Within AFQMC on the volume (with the RPA's size correction), ScP5 in P21/m is found to have a bulk modulus from auxiliary-field quantum Monte Carlo of 74.5 GPa, an equilibrium volume V_0 from auxiliary-field QMC of 18.34 A^3/atom and an auxiliary-field quantum Monte Carlo correction to the volume of -0.9 %.
Sc2ZrWO8 in I-4 was studied in AFQMC on the volume (with the RPA's size correction), where its bulk modulus from auxiliary-field quantum Monte Carlo equals 159.5 GPa, its equilibrium volume V_0 from auxiliary-field QMC equals 10.93 A^3/atom and its auxiliary-field quantum Monte Carlo correction to the volume equals -1.1 %.
Be2(BO3)F in R-3c was studied in AFQMC on the volume (with the RPA's size correction), where its bulk modulus from auxiliary-field quantum Monte Carlo equals 119.7 GPa, its equilibrium volume V_0 from auxiliary-field QMC equals 10.23 A^3/atom and its auxiliary-field quantum Monte Carlo correction to the volume equals 1.0 %. Experiment gives Be2(BO3)F (R-3c) a volume of 10.16 Å³/atom (153 K, diffraction).
chalcopyrite CuGaTe2 was studied in AFQMC on the volume (with the RPA's size correction), where its bulk modulus from auxiliary-field quantum Monte Carlo equals 55.6 GPa, its equilibrium volume V_0 from auxiliary-field QMC equals 27.12 A^3/atom and its auxiliary-field quantum Monte Carlo correction to the volume equals -0.8 %. Experiment gives it a bulk modulus of 44 GPa (chalcopyrite).
monoclinic AgGaMgSe3 in Cm was studied in AFQMC on the volume (with the RPA's size correction), where its bulk modulus from auxiliary-field quantum Monte Carlo equals 54.2 GPa, its equilibrium volume V_0 from auxiliary-field QMC equals 25.06 A^3/atom and its auxiliary-field quantum Monte Carlo correction to the volume equals 0.0 %.
rhombohedral Mg2O6SbSc in R3 was studied in AFQMC on the volume (with the RPA's size correction), where its bulk modulus from auxiliary-field quantum Monte Carlo equals 173.1 GPa, its equilibrium volume V_0 from auxiliary-field QMC equals 10.95 A^3/atom and its auxiliary-field quantum Monte Carlo correction to the volume equals -0.3 %.
cubic antiperovskite Ca3NSb was studied in AFQMC on the volume (with the RPA's size correction), where its bulk modulus from auxiliary-field quantum Monte Carlo equals 60.6 GPa, its equilibrium volume V_0 from auxiliary-field QMC equals 22.81 A^3/atom and its auxiliary-field quantum Monte Carlo correction to the volume equals 0.2 %. Experiment gives it a volume of 22.87 Å³/atom (diffraction).
Within AFQMC on the volume (with the RPA's size correction), orthorhombic CaO3Ti in Pnma is found to have a bulk modulus from auxiliary-field quantum Monte Carlo of 190.4 GPa, an equilibrium volume V_0 from auxiliary-field QMC of 11.12 A^3/atom and an auxiliary-field quantum Monte Carlo correction to the volume of -0.2 %. In the lab, it shows a bulk modulus of 167.1 GPa (polycrystal, pulse-echo ultrasonics) and a volume of 11.17 Å³/atom (diffraction).
monoclinic AgAsO2 in C2 was studied in AFQMC on the volume (with the RPA's size correction and r2SCAN's curve), where its bulk modulus from auxiliary-field quantum Monte Carlo equals 46.4 GPa and its equilibrium volume V_0 from auxiliary-field QMC equals 16.79 A^3/atom.
tetragonal MoO8Y2Zr in I-4 was studied in AFQMC on the volume (with the RPA's size correction), where its bulk modulus from auxiliary-field quantum Monte Carlo equals 136.7 GPa, its equilibrium volume V_0 from auxiliary-field QMC equals 12.37 A^3/atom and its auxiliary-field quantum Monte Carlo correction to the volume equals -0.8 %.
Within AFQMC on the volume (with the RPA's size correction), trigonal AgI2Li in P3m1 is found to have a bulk modulus from auxiliary-field quantum Monte Carlo of 20.9 GPa, an equilibrium volume V_0 from auxiliary-field QMC of 33.48 A^3/atom and an auxiliary-field quantum Monte Carlo correction to the volume of -2.5 %.
tetragonal AlCuTe4Zn2 in I-42m was studied in AFQMC on the volume (with the RPA's size correction and r2SCAN's curve), where its bulk modulus from auxiliary-field quantum Monte Carlo equals 47.8 GPa and its equilibrium volume V_0 from auxiliary-field QMC equals 27.85 A^3/atom.
Within AFQMC on the volume (with the RPA's size correction and r2SCAN's curve), powellite (CaMoO4) is found to have a bulk modulus from auxiliary-field quantum Monte Carlo of 79.1 GPa and an equilibrium volume V_0 from auxiliary-field QMC of 12.94 A^3/atom. Measurements on CaMoO4 (I41/a) find a bulk modulus of 81.92 GPa (293 K, adiabatic, Hill average from single-crystal elastic constants) and a volume of 12.99 Å³/atom (298 K, diffraction).
SiN2 in Pa-3 was studied in AFQMC on the volume (with the RPA's size correction), where its bulk modulus from auxiliary-field quantum Monte Carlo equals 356.4 GPa, its equilibrium volume V_0 from auxiliary-field QMC equals 7.29 A^3/atom and its auxiliary-field quantum Monte Carlo correction to the volume equals 0.0 %. Measurements on SiN2 (Pa-3) find a bulk modulus of 354 GPa.
spinel In2O4Zn was studied in AFQMC on the volume (with the RPA's size correction), where its bulk modulus from auxiliary-field quantum Monte Carlo equals 159 GPa, its equilibrium volume V_0 from auxiliary-field QMC equals 12.64 A^3/atom and its auxiliary-field quantum Monte Carlo correction to the volume equals -0.5 %.
Within AFQMC on the volume (with the RPA's size correction), dolomite-type B2BaO6Ti in R-3 is found to have a bulk modulus from auxiliary-field quantum Monte Carlo of 87.9 GPa, an equilibrium volume V_0 from auxiliary-field QMC of 11.94 A^3/atom and an auxiliary-field quantum Monte Carlo correction to the volume of -0.8 %. In experiments on it, the volume is 11.92 Å³/atom (diffraction).
BaZrN2 in P4/nmm was studied in AFQMC on the volume (with the RPA's size correction), where its bulk modulus from auxiliary-field quantum Monte Carlo equals 104.1 GPa, its equilibrium volume V_0 from auxiliary-field QMC equals 18.17 A^3/atom and its auxiliary-field quantum Monte Carlo correction to the volume equals -0.5 %.
Within AFQMC on the volume (with the RPA's size correction), monoclinic CsNaO4Zn3 in Cm is found to have a bulk modulus from auxiliary-field quantum Monte Carlo of 93.1 GPa, an equilibrium volume V_0 from auxiliary-field QMC of 14.21 A^3/atom and an auxiliary-field quantum Monte Carlo correction to the volume of 0.2 %.
Within AFQMC on the volume (with the RPA's size correction), Sr5Ag2O8 in I4/mmm is found to have a bulk modulus from auxiliary-field quantum Monte Carlo of 92.9 GPa, an equilibrium volume V_0 from auxiliary-field QMC of 14.86 A^3/atom and an auxiliary-field quantum Monte Carlo correction to the volume of -0.8 %.
double perovskite Ba2NbO6Sc was studied in AFQMC on the volume (with the RPA's size correction), where its bulk modulus from auxiliary-field quantum Monte Carlo equals 168.4 GPa, its equilibrium volume V_0 from auxiliary-field QMC equals 13.85 A^3/atom and its auxiliary-field quantum Monte Carlo correction to the volume equals -0.9 %.
Within AFQMC on the volume (with the RPA's size correction), CsLiZn3O4 in Cm is found to have a bulk modulus from auxiliary-field quantum Monte Carlo of 90.4 GPa, an equilibrium volume V_0 from auxiliary-field QMC of 13.22 A^3/atom and an auxiliary-field quantum Monte Carlo correction to the volume of 0.5 %.
tetragonal BeCdO2 in I-42d was studied in AFQMC on the volume (with the RPA's size correction), where its bulk modulus from auxiliary-field quantum Monte Carlo equals 139.4 GPa, its equilibrium volume V_0 from auxiliary-field QMC equals 10.37 A^3/atom and its auxiliary-field quantum Monte Carlo correction to the volume equals 0.2 %.
Within AFQMC on the volume (with the RPA's size correction), orthorhombic Al2MgO4 in Cmcm is found to have a bulk modulus from auxiliary-field quantum Monte Carlo of 208 GPa, an equilibrium volume V_0 from auxiliary-field QMC of 8.58 A^3/atom and an auxiliary-field quantum Monte Carlo correction to the volume of 0.7 %. Experiment gives it a bulk modulus of 219 GPa (powder, synchrotron X-ray diffraction in a diamond anvil cell). Experiment gives Al2MgO4 (Fd-3m) a volume of 9.42 Å³/atom (diffraction).
beta-GaLiO2 was studied in AFQMC on the volume (with the RPA's size correction), where its bulk modulus from auxiliary-field quantum Monte Carlo equals 95.4 GPa, its equilibrium volume V_0 from auxiliary-field QMC equals 10.78 A^3/atom and its auxiliary-field quantum Monte Carlo correction to the volume equals 0.6 %. As measured, it has a volume of 10.75 Å³/atom (diffraction).